First-principles data

hybrid DFT (HSE06) run on Sr2LaCu3O6 (Pmma) finished: calculated band gap = 2.70 eV
DFT (r2SCAN) run on Mo3N4 (No. 164) finished: calculated band gap = 0.00 eV
r2SCAN+U+rVV10 run on K2Fe2O(BO3)2 (P321) finished: calculated band gap = 3.34 eV
hybrid DFT (HSE06) run on LiNbVMoB6 (No. 62) finished: calculated band gap = 0.00 eV
hybrid DFT (HSE06) run on chalcopyrite zinc germanium diarsenide finished: calculated band gap = 1.11 eV; vs measured: band gap = 1.15 eV (chalcopyrite, at Γ)
r2SCAN+rVV10 run on TaSb25Se40 (R3) finished: calculated band gap = 0.80 eV
G0W0 with spin-orbit coupling run on Bi4O7 (P-1) finished: calculated band gap = 2.33 eV; vs measured: band gap = 1.82 eV (powder, UV-vis diffuse reflectance)
r2SCAN+rVV10 run on La3CuO5 (No. 11) finished: calculated band gap = 2.97 eV
r2SCAN+U run on Ti3O4 (No. 47) finished: calculated band gap = 0.17 eV
hybrid DFT (HSE06) run on MgZn2GaN3 (R3m) finished: calculated band gap = 1.44 eV
r2SCAN+U+rVV10 run on MnInO(AsO4) (No. 62) finished: calculated band gap = 1.44 eV
hybrid DFT (HSE06) run on BNO4 (No. 4) finished: calculated band gap = 4.19 eV
DD-r2SCANH run on aluminium oxide (No. 9) finished: calculated band gap = 8.22 eV; vs measured: Al2O3 (α (sapphire), R-3c): band gap = 8.8 eV
DFT (r2SCAN) run on BaMgPF (No. 129) finished: calculated band gap = 2.13 eV
DFT (r2SCAN) run on Os2Si (No. 62) finished: calculated band gap = 0.00 eV
hybrid DFT (HSE06) run on BeAlO(PO4) (No. 62) finished: calculated band gap = 8.05 eV
hybrid DFT (HSE06) run on GaMoO4 (No. 12) finished: calculated band gap = 1.86 eV
hybrid DFT (HSE06) run on iron thiophosphate (No. 12) finished: calculated band gap = 2.61 eV
r2SCAN+rVV10 run on GeWO5 (No. 19) finished: calculated band gap = 3.26 eV
DFT (r2SCAN) run on Ta8Zn11 (P-6m2), no spin finished: calculated band gap = 0.00 eV
hybrid DFT (HSE06) run on Rb2SnO3 (Cmcm) finished: calculated band gap = 3.94 eV
HSE06+D3 run on CsTl3In4Se6 (No. 12) finished: calculated band gap = 0.67 eV
DFT (r2SCAN) run on AuAlWO6 (No. 2) finished: calculated band gap = 1.98 eV
HSE06+D3 run on AgSbTe3 (C2/m) finished: calculated band gap = 0.00 eV
DFT (r2SCAN) run on CuP2O6 (C2/c) finished: calculated band gap = 1.70 eV
hybrid DFT (HSE06) run on Ca3As2 (R-3c) finished: calculated band gap = 1.85 eV
DFT (r2SCAN) run on TbTiVN4 (No. 62) (remark: 4f levels left out) finished: calculated band gap = 0.25 eV
r2SCAN+U run on GdMoO3 (No. 62) finished: calculated band gap = 2.98 eV
hybrid DFT (HSE06) run on Sb2N2S3F12 (No. 5) finished: calculated band gap = 3.88 eV
DFT (r2SCAN) run on BaCr2Te4 (No. 13) finished: calculated band gap = 0.64 eV
hybrid DFT (HSE06) run on calcium chromite (No. 51) finished: calculated band gap = 4.74 eV
hybrid DFT (HSE06) run on germanium-IV finished: calculated band gap = 0.00 eV